DFT results

DFT-PBEsol predicts that AuBi2Te [#166] (remark: doubtful: it relaxed to a cell whose proportions differ from the given one's by over 8%; without LO-TO splitting) has a top zone-centre optical mode of 108 cm^-1.
DFT-r2SCAN gives a Vac_{O}^{0} center (next to 2 Ru) in Ba3Ru2ZnO9 [#164] (30-atom cell, from the pure elements) a formation energy of 3.67 eV.
SOGGA11 predicts that a He_{i}^{0} center in Ag3SeF2 [#71] (30-atom cell, from the pure elements) (remark: doubtful: it includes the strain energy of another functional's geometry) has a formation energy of 2.00 eV.
DFT-r2SCAN predicts that a P_{Sb} center (site 1 of 3) in Ca2TiPd3Sb4 [#21] (1 in 12) has a density of states within about 0.4 eV of the Fermi energy of 0.392 states/eV per atom and a spin polarization near the Fermi level of 20.64 %.
DFT-HSE06 predicts that Pt substituting for Si in Ta2Si [I4/mcm] (1 in 8) has a density of states within about 0.4 eV of the Fermi energy of 0.430 states/eV per atom.
vdW-DF3-opt1 predicts that Cu2SiSe3 [Imm2] has a density of states within about 0.2 eV of the Fermi energy of 0.101 states/eV per atom.
DFT-PBEsol gives a Ba_{La} center in LaIr3Pt2 [#191] (1 in 6) (remark: doubtful) a substitution energy E_sub of 2.23 eV.
DFT (LDA) predicts that a Hg_{Al} center in Al2CS [#115] (1 in 16) (remark: doubtful: it includes the strain energy of another functional's geometry) has a substitution energy E_sub of 3.63 eV.
MS0 gives a Cs2NiH4(100) slab [#139] (9.1 Å film) (remark: doubtful: it includes the strain energy of another functional's geometry) a surface energy σ of 0.21 J/m².
DFT-PBEsol predicts that Ru2Co3Cu5 [#187] has a formation energy from the elements of 0.11 eV/atom.
DFT-HSE06 gives scandium monosulfide [#194] a calculated E_gap of 0.00 eV. As measured, ScS (Fm-3m) has a band gap of 0 eV (a metal, no gap).
DFT-r2SCAN gives Sr3Sn5 [#63] a density of states within about 0.4 eV of the Fermi energy of 0.383 states/eV per atom.
DFT-PBEsol gives an Ir_{Rh} center in rhodium (1 in 27) a density of states within about 0.4 eV of the Fermi energy of 1.345 states/eV per atom.
SevenNet-0 (machine-learned potential) gives V substituting for Hf in ScHfZr6 [Amm2] (1 in 4) a substitution energy E_sub of 0.88 eV.
DFT-PBEsol predicts that BaIrSbO6 [#149] has a largest on-site spin moment of 0.911 Bohr magnetons.
DFT-r2SCAN gives a Mo3Ge2Si4(110) slab [#139] (9.1 Å film) a density of states within about 0.2 eV of the Fermi energy of 0.437 states/eV per atom.
DFT (LDA) gives Sc4Ga2O [I4/mmm] a density of states within about 0.2 eV of the Fermi energy of 0.574 states/eV per atom.
LMBJ gives a Cd_{Bi} center in bismuth oxyselenide [#139] (1 in 10) (remark: doubtful) a total magnetic moment per cell of 1 Bohr magnetons.
DFT-HSE06 predicts that the (110) surface of Ba2CaTeO6 [Fm-3m] (11.8 Å film) has an E_vac − E_VBM of 6.30 eV.
r²SCAN+D3(BJ) predicts that a Vac_{P}^{0} center (site 1 of 4) in ordered Ga0.75Al1.25NP [#6] (32-atom cell) has a total magnetic moment per cell of 0.955 Bohr magnetons and a largest on-site spin moment of 0.122 Bohr magnetons.
DFT-HSE06 predicts that a La_{i}^{0} center in LaGaSe2 [#6] (24-atom cell) has a calculated HOMO-LUMO energy gap ΔEHL of 0.000 eV.
DFT-r2SCAN predicts that a H_{i}^{0} center in Mg3Zr [#123] (32-atom cell) has a density of states within about 0.4 eV of the Fermi energy of 0.509 states/eV per atom.
DFT-r2SCAN gives Si substituting for Ga (site 2 of 3) in Ga6SbAs5 [P31m] (1 in 18) a lattice parameter along the a axis of 7.046 Å, a unit-cell edge length c of 6.645 Å, a mean distance between the dopant and its 4 nearest neighbours of 2.411 Å and a ΔV_atom/V_atom of 0.535 %.
r²SCAN+SOC gives a Pd_{V} center (7-fold site) in V5S4 [#87] (1 in 15) (remark: doubtful: it includes the strain energy of another functional's geometry) a substitution energy E_sub of 1.68 eV.